DFT results

aluminum gallium sulfide (Al₂GaS₃) (C2/m) by rev-vdW-DF2 -> E_form -0.90 eV atom⁻¹
RuNi7Ge4 (P-3m1) by r2SCAN+rVV10 -> density of states within about 0.4 eV of the Fermi energy 0.558 states/eV per atom
Ti-Ir-Pd-In compound Ti₃IrPdIn₃ (P6̄) by r2SCAN+rVV10 -> density of states within about 0.2 eV of the Fermi energy 0.681 states/eV per atom
AuZnInSe3 (Cm) by WC (remark: doubtful: it includes the strain energy of another functional's geometry) -> E_form -0.38 eV atom⁻¹
PdAl2 (Fm-3m), -1.5% biaxial strain in the (110) plane by r2SCAN -> calculated band-gap energy 0.00 eV
AgSc₆TeSe (P6̄2m) by PBEsol -> mean atomic volume 20.9 Å^3/atom
hexagonal delafossite CuScO₂, ε_[0001] = +0.75%, uniaxial by M06-2X (remark: doubtful: the step to a band edge, which was taken from another method's bands, may not hold here) -> calculated Eg^dir 7.069 eV; vs experiment: unstrained CuScO2 (3-layer polytype, R-3m): optical gap 3.88 eV (powder, UV-vis absorption spectra)
CaPdMn (Imma) by PBEsol (remark: not the ground state) -> bulk modulus 80 GPa
VNiGe (P-6m2) by HSE06 -> calculated band-gap energy 0.00 eV
Nb-Co-Ni compound NbCo₆Ni₅ (Cmmm) by HSE06 (remark: doubtful) -> mean atomic volume 12.4 Å^3/atom
ZrHf₃S₄Se₄ (P3̄m1) by r2SCAN+D3(BJ) -> E_form -1.72 eV atom⁻¹
lutetium copper magnesium arsenide (LuCuMgAs₂) (P3m1) by PET-MAD-S 1.6 (machine-learned potential) -> minimum optical phonon frequency ω_min at the Γ point (imaginary modes negative) 65.28 cm^-1
Eu-Cu compound EuCu (P6₃/mmc) by HSEsol -> mean atomic volume 29.1 Å^3/atom
Sr₃As₂O₄Te₂ (R3̄m) by rVV10 (remark: without LO-TO splitting) -> highest-frequency Γ mode without LO–TO splitting 412 cm^-1
Ru4Ni2Pd3 (Immm) by r2SCAN -> mean atomic volume 13.3 Å^3/atom
HfTi5Sn4 (P4/m) by PET-OMat-S (machine-learned potential) (remark: without LO-TO splitting) -> highest-frequency Γ mode without LO–TO splitting 265 cm^-1
C₄H₉NO₄Se (Pc), biaxially strained by -0.8% in the (001) plane by rVV10 -> mean atomic volume 9.7 Å^3/atom
cobalt copper arsenide (CoCuAs) (P4/nmm) by HSE06 -> density of states within about 0.2 eV of the Fermi energy 0.228 states/eV per atom, spin polarization near EF 19.12 %, largest atomic spin magnetic moment 1.798 μB
Li3BiO4 (I-42m) by r2SCAN (remark: doubtful) -> reciprocal of the direction-averaged inverse hole effective mass 1.158 mₑ
Zn₃Mg₂S₂Se₃ (Imm2), biaxially strained by +1% in the (010) plane by PBEsol -> calculated band-gap energy 1.77 eV
Zr3Ti3Ga2 (P-6m2), on the lattice of Zr3Ti3Sn2 by r2SCAN-L (remark: doubtful: the average over energy may be far from the value at the Fermi level itself, and can even change the other way) -> density of states within about 0.2 eV of the Fermi energy 0.895 states/eV per atom
Ba-Ag-Zn compound BaAgZn₂ (R3̄m) by HSE06 -> calculated band-gap energy 0.00 eV
La-Co-Ag compound La₂CoAg (P2₁/m), ε_[010] = -1.5%, uniaxial by PBEsol+DMFT -> largest lasting magnetic moment of any d shell in the paramagnetic regime 0.106 μB, largest equal-time local magnetic moment of any d shell 1.446 μB, quasiparticle mass enhancement 1.126
silver aluminum sulfide (AgAlS₂) (Pna2₁), ε_[001] = +1.5%, uniaxial by r2SCAN -> electron effective mass m* 0.24 mₑ
Cd₂OTe (I4̄2d) by PET-OMAD-S (machine-learned potential) -> mean atomic volume 23.4 Å^3/atom
zirconium nickel arsenide (ZrNiAs) (Cmcm) by PBEsol+DMFT -> largest lasting magnetic moment of any d shell in the paramagnetic regime 0.072 μB, largest equal-time local magnetic moment of any d shell 1.043 μB, quasiparticle mass enhancement 1.112
hafnium zirconium tin oxide (HfZrSnO₆) (P3m1) by PBEsol -> reciprocal of the direction-averaged inverse hole effective mass 0.972 mₑ
C20H18 (C2), +3.6% biaxial strain in the (001) plane, other dimensions held by SCC-DFTB+LJ (tight binding) -> calculated band-gap energy 3.67 eV
La3NbSb5 (P63/mcm) by PET-OMat-S (machine-learned potential) -> mean atomic volume 27.9 Å^3/atom
Mg-Sc-Ni compound Mg₂ScNi₉ (R3̄m), (0001) plane strained biaxially by +2%, remaining dimensions unchanged by r2SCAN -> calculated band-gap energy 0.00 eV
Zn4S2SeTe (Pm), -2.4% biaxial strain in the (001) plane by r2SCAN -> electron effective mass m* 0.19 mₑ
TaW6 (C2/m) by r2SCAN -> E_form -0.05 eV atom⁻¹